optB88-vdW gives YScIn2N4 (Pmm2) an average volume per atom of 13 Å³ per atom.
MACE-MPA-0 (machine-learned potential) gives Sn5Si9 (R3m) a C44 of 24.67 GPa, a Poisson's ratio (Hill) of 0.330, a Vickers hardness (empirical model) of 4.182 GPa, a longitudinal sound velocity vl (polycrystalline) of 5.255 km s⁻¹, a shear sound speed (polycrystalline) of 2.649 km s⁻¹ and a Debye temperature ΘD from the average sound velocity of 300.7 K.
r2SCAN predicts that fct FePt has a total magnetic moment per atom of 1.8 μB per atom. In experiments on FePt (P4/mmm), the net moment is 1.7 μB/atom.
PBE predicts that trigonal CdHg3Zn2S6 (P3m1) has an E_f of -0.4 eV atom⁻¹.
PBE+U gives hexagonal CsFeZn3F9 (P-6c2) a total magnetic moment per atom of 0.3 μB per atom.
revPBE predicts that GaNbO2Se2 (Cmmm) (remark: doubtful) has a N(E) within ~0.2 eV of EF of 0.094 states/eV per atom.
PBEsol gives L11 CoPt an average volume per atom of 13 Å³ per atom. As measured, CoPt (P4/mmm) has a volume of 13.34 Å³/atom (diffraction).
PBEsol0 gives 2H-WSe2 a calculated bandgap energy of 2.1 eV. Experimentally, it has a band gap of 1.2 eV (indirect).
LDA+U gives rhombohedral BiFeO3 (at 20 GPa) a calculated bandgap energy of 1.9 eV.
r2SCAN gives orthorhombic AgGaSeS (I2_12_12_1) (-3% biaxial strain in the (001) plane, other dimensions held) a mean distance to the closest neighbouring atom of 2.342 Å, a shortest center-to-vertex distance in the S coordination polyhedron of 2.266 Å and a distance from sulfur to the furthest atom in its first coordination sphere of 2.468 Å.
PBE+D3(BJ) gives hexagonal InGaSe2 (P-6m2) an average volume per atom of 27 Å³ per atom.
r2SCAN gives cubic SnSi7 (P-43m) (+1.5% uniaxial strain along [110], other dimensions held) a lowest optical-branch frequency at the BZ center (negative for an imaginary mode) of 108.5 1/cm.
MACE-MPA-0 (machine-learned potential) predicts that cubic Co3NiFe4 (Im-3m) has a modulus of rigidity (Hill average) of 88.10 GPa, a Young's modulus (Voigt–Reuss–Hill average) of 230.3 GPa, a C11 of 257.0 GPa, a C12 of 170.1 GPa, a C44 of 140.9 GPa and a Poisson's ratio (Hill) of 0.307.
HSE06 gives trigonal WMoSeTe2S (P3m1) (+1.5% biaxial strain in the (0001) plane) a calculated bandgap energy of 0.7 eV.
r²SCAN0 predicts that SrTiO3 (R3m) (on the lattice of BaTiO3) has a calculated minimum direct energy gap of 5.911 eV. As measured, unstrained SrTiO3 (cubic perovskite) has a smallest direct gap of 3.75 eV (298 K, Gamma-Gamma).
PBEsol gives TiWNb2Co8 (P3m1) an E_f of -0.2 eV atom⁻¹.
PBE predicts that cubic GeTiO4 (F-43m) (on the lattice of GeSiO4) has a mean distance to the closest neighbouring atom of 1.654 Å and a ⟨dNN⟩ (Ti site, 4-fold coordination) of 1.699 Å.
r2SCAN gives NaCl-type InTe (remark: without LO-TO splitting) a highest optical phonon frequency at Γ of 82 1/cm.
PBEsol gives orthorhombic MnPtNi2 (Pmm2) a total magnetic moment per atom of 1.2 μB per atom.
PET-OMat-S (machine-learned potential) gives orthorhombic In4Al4As3Sb5 (Pmm2) an average volume per atom of 31 Å³ per atom.
PET-OMat-S (machine-learned potential) predicts that Nb4VN5 (C2/m) (remark: not the ground state) has an E_f of -0.9 eV atom⁻¹.
SCAN predicts that cubic V2MoRu (Fm-3m) (at 1.5 GPa) has an average volume per atom of 14 Å³ per atom.
r2SCAN predicts that C15 HfV2 (Fd-3m) has an average volume per atom of 16 Å³ per atom. As measured, it has a volume of 16.97 Å³/atom (diffraction).
PBEsol gives Zr2N2S (P-3m1) (+1.2% biaxial strain in the (11-20) plane) a lowest optical-branch frequency at the BZ center (negative for an imaginary mode) of 157.3 1/cm.